Simulation summary

GeSb2Se2Te2, sheet, +0.75% biaxial strain in its plane
functional: TPSS
calculated bandgap: 0.45 eV

AlBAsSb [R3m, No. 160], under biaxial strain of +1.5% in the (0001) plane
functional: r2SCAN
calculated bandgap: 0.00 eV

MoSSe, sheet
functional: GFN1-xTB (tight binding)
calculated bandgap: 1.27 eV

ZrRuN2 [R-3m]
functional: PW91
calculated bandgap: 0.38 eV

NaLi2F3 [P2/m, No. 10], +1% (010) biaxial strain, out-of-plane dimension fixed
functional: HSE06@PBE
calculated bandgap: 9.68 eV

2H-tungsten diselenide
functional: PBE0@PBE
calculated bandgap: 1.92 eV
observed: band gap 1.2 eV (indirect)

ordered HfSn0.5Si0.5O4 [I-4m2, No. 119], under biaxial strain of -3% in the (110) plane
functional: HSE06@PBE
calculated bandgap: 5.66 eV

ordered W0.5Mo0.5S2 [P-6m2, No. 187], +1.5% (0001) biaxial strain, out-of-plane dimension fixed
functional: PBE+D3(BJ)
calculated bandgap: 0.69 eV
observed: unstrained W0.5Mo0.5S2 (alloy, P63/mmc): band gap 1.4 eV (photoluminescence at ambient conditions)

sodium metaborate (NaBO2) [P2_1/c, No. 14]
functional: HSE06
calculated bandgap: 6.11 eV

AgAl5S8 [F-43m, No. 216], lattice fixed to that of AgAl5Se8
functional: optB88-vdW
calculated bandgap: 0.76 eV

tetragonal BaTiO3 [P4mm]
functional: PBEsol
calculated bandgap: 1.78 eV
observed: band gap 3.3 eV (n-type)

KLaZr2O6 [P4/mmm, No. 123]
functional: HSE06@PBE
calculated bandgap: 4.85 eV

MnFe2Pt2Ni7 [Pmmm, No. 47]
functional: SCAN
calculated bandgap: 0.00 eV

PbSi7C8 [R3m]
functional: PBE
calculated bandgap: 0.00 eV

AgGaO2 [R-3m], on the lattice of AgInO2
functional: HSE06
calculated bandgap: 1.35 eV
observed: unstrained AgGaO2 (β, Pna21): band gap 2.1 eV

ordered Mg0.5Zn0.5HfO3 [R3, No. 146]
functional: GW (G0W0@PBE)
calculated bandgap: 6.36 eV

Mn2Fe3Ni7 [Fmmm], -1% biaxial strain in the (001) plane
functional: r2SCAN
calculated bandgap: 0.00 eV

ordered Ba0.5Ca0.5HfO3 [P4/mmm, No. 123], lattice fixed to that of BaCaTi2O6
functional: r2SCAN
calculated bandgap: 4.37 eV

AgAl7 [C2/m, No. 12], external pressure of 3 GPa
functional: PBEsol
calculated bandgap: 0.00 eV

ScTlS2 [P6_3/mmc, No. 194]
functional: PBE
calculated bandgap: 0.95 eV
observed: band gap 1.51 eV (optical)

ScGe2SbTe5 [P3m1], +3% biaxial strain in the (0001) plane, other dimensions held
functional: GLLB-SC
calculated bandgap: 0.77 eV

indium(III) antimonide (InSb)
functional: HSE03
calculated bandgap: 0.00 eV
observed: band gap 0.18 eV (cubic, 300 K)

rhombohedral BiAlO3 [R3c, No. 161], under biaxial strain of +1% in the (0001) plane
functional: PBEsol
calculated bandgap: 2.76 eV

AlBN2 [Pmma, No. 51]
functional: HSE06@PBE
calculated bandgap: 3.51 eV

Sn3SeTe2 [P-3m1], -2.25% biaxial strain in the (0001) plane, other dimensions held
functional: PBE
calculated bandgap: 0.00 eV

arsenic(III) sulfide (As2S3) [C2/m, No. 12]
functional: PBE+D3(BJ)
calculated bandgap: 0.85 eV
observed: As2S3 (monoclinic, P21/c): band gap 2.5 eV

cubic perovskite yttrium orthoaluminate [Pm-3m, No. 221], external pressure of 20 GPa
functional: HSE06@PBE
calculated bandgap: 4.82 eV

TiCrAlC [P3m1, No. 156], P3m1-ordered, unlike-pair fraction 33%
functional: PBE
calculated bandgap: 0.00 eV

ZrSi2N4 [P2_1/m, No. 11]
functional: PBE0@PBE
calculated bandgap: 3.99 eV

ordered Sc0.5In0.5N [R-3m, No. 166], +3% (11-20) biaxial strain, out-of-plane dimension fixed
functional: HSE06+SOC
calculated bandgap: 2.72 eV

ordered W0.5Mo0.5SSe [P-6m2, No. 187]
functional: r2SCAN
calculated bandgap: 0.61 eV
observed: W0.5Mo0.5SSe (alloy, P63/mmc): optical gap 1.74 eV (nanostructure, UV-Vis absorbance)

HfTa2NbN4 [P-6m2, No. 187], under biaxial strain of +3.6% in the (0001) plane
functional: WC
calculated bandgap: 0.00 eV